Calculated properties

Calculations on Ba3Cd2As4 in C2/m with MACE-MPA-0 (machine-learned potential) yield a V/N of 30.5 A^3/atom. In the lab, it shows a volume of 29.56 Å³/atom (296 K, diffraction). Calculations on a substitutional Au impurity at the Zn site (Au_Zn) in ZnTlGaO4 in R3m, rhombohedral (substitution level 1/4) with PBEsol yield a lattice parameter a of 3.441 Å, a unit-cell edge length c of 25.84 Å, an average distance from the dopant site to its 4 nearest neighbors of 2.160 Å and an atomic volume change ΔΩ/Ω_0 of 2.796 %.